Computed values

r²SCAN gives Nb₃Ta₂Mo₄ in No. 164 a bulk modulus B of 223 GPa.
r²SCAN gives La₃NbO₇ in No. 63 a direction-averaged hole mass m_h (harmonic mean) of 2.122 mₑ.
SevenNet-l3i5 (machine-learned potential) predicts that K2TaCl6 in Fm-3m (+0.5% biaxial strain in the (110) plane) has an atomic volume of 29.7 Å3/atom. In the lab, unstrained K2TaCl6 (Fm-3m) shows a volume of 27.72 Å³/atom (293 K, diffraction).
LDA predicts that Ni₇Cu₂ in No. 189 has a mean density of states in a window of roughly ±0.2 eV centred on E_F of 1.666 states/eV per atom, a near-E_F spin polarization of -72.61 % and a maximum site-projected spin moment of 0.640 μ_B.
PBEsol gives NbMoPt6 in P4/mmm (-1% biaxial strain in the (001) plane) a mean density of states in a window of roughly ±0.2 eV centred on E_F of 0.988 states/eV per atom, a near-E_F spin polarization of 35.60 %, a maximum site-projected spin moment of 1.419 μ_B, an energy relative to the unstrained structure of 3.682 meV/atom and a half-trace of the in-plane stress tensor (compression negative) of -3.709 GPa.
r²SCAN gives NbPdSi in Pnma an atomic volume of 15.1 Å3/atom.
HSE06 predicts that CsRb2MnO4 in I-4 (on the lattice of CsRb2ReO4) has a maximum site-projected spin moment of 1.796 μ_B.
r²SCAN gives Ba₂HfZrF₁₂ in No. 21 (+1% (100) biaxial strain) (remark: doubtful) a direction-averaged hole mass m_h (harmonic mean) of 1.872 mₑ.
r²SCAN+D3(BJ) gives ScICl in No. 1 (P1 site ordering) (remark: doubtful: it includes the strain energy of another functional's geometry) an E_form of -1.86 eV atom⁻¹.
r²SCAN+D4 predicts that C₂H₄S₂ in No. 33 (+0.75% [010]/[100] shear strain) (remark: doubtful: the cell may not be fully relaxed) has a m_e* of 2.47 mₑ.
PBEsol predicts that Ti3Ag3Au in Cmcm (Cmcm order with 56% unlike pairs) has a cell length a of 4.683 Å, a lattice parameter b of 20.96 Å, a c of 4.683 Å, a density of 9.598 g/cc and an average nearest-neighbor distance ⟨d_NN⟩ of 2.750 Å.
evGW0@r²SCAN predicts that C8H9NS in P-1 has a computed min. direct gap of 4.778 eV.
LDA gives NiZnAs in No. 216 (remark: doubtful: it includes the strain energy of another functional's geometry) an E_form of -0.24 eV atom⁻¹.
MACE-MPA-0 (machine-learned potential) predicts that PbSnMgTe₃ in No. 12 (57% unlike-species pairs, C2 ordering) has a G_H of 21.04 GPa, a Young's modulus (Voigt–Reuss–Hill average) of 53.45 GPa, an ω_max(Γ) of the simulation cell of 167.6 cm⁻¹, a Poisson's ratio (Voigt–Reuss–Hill average) of 0.271, a longitudinal wave velocity of the polycrystalline aggregate of 3.229 km/s and a transverse acoustic velocity v_T in polycrystalline form of 1.811 km/s.
SevenNet-0 (machine-learned potential) gives NdSiO in No. 12 (remark: not the ground state) an atomic volume of 19.0 Å3/atom.
PBEsol predicts that Ti₃In in No. 123 has a computed band gap of 0.00 eV.
M05-2X gives AuVF₆ in No. 148 (uniaxially strained by +2% along [0001]) a computed band gap of 5.12 eV.
r²SCAN gives TaNb3Pd2Si4 in Cm a density of 8.600 g/cc, an average nearest-neighbor distance ⟨d_NN⟩ of 2.483 Å, a cell length a of 8.578 Å, a lattice parameter b of 5.217 Å, a c of 7.540 Å and an angle β between the conventional lattice vectors a and c of 116.1 deg.
PBEsol gives Sc₂Rh₄CdAl in No. 123 (lattice fixed to that of Sc₂Rh₄TlAl) a bulk modulus B of 157 GPa.
Stillinger-Weber (force field) gives Hg₂Zn₃S₅ in No. 160 (uniaxially strained by -1% along [11̄00]) an atomic volume of 21.7 Å3/atom.
r²SCAN predicts that Sb₂S₃ in No. 167 (external pressure of 1 GPa) has a m_e* of 0.26 mₑ.
PBEsol gives Au₃TaS₃Te in No. 160 an atomic volume of 26.0 Å3/atom.
PET-OMat-S (machine-learned potential) predicts that CrMo₇ in No. 123 has an atomic volume of 15.3 Å3/atom.
PBEsol gives WSi₇C₈ in No. 156 a mean density of states in a window of roughly ±0.4 eV centred on E_F of 0.119 states/eV per atom.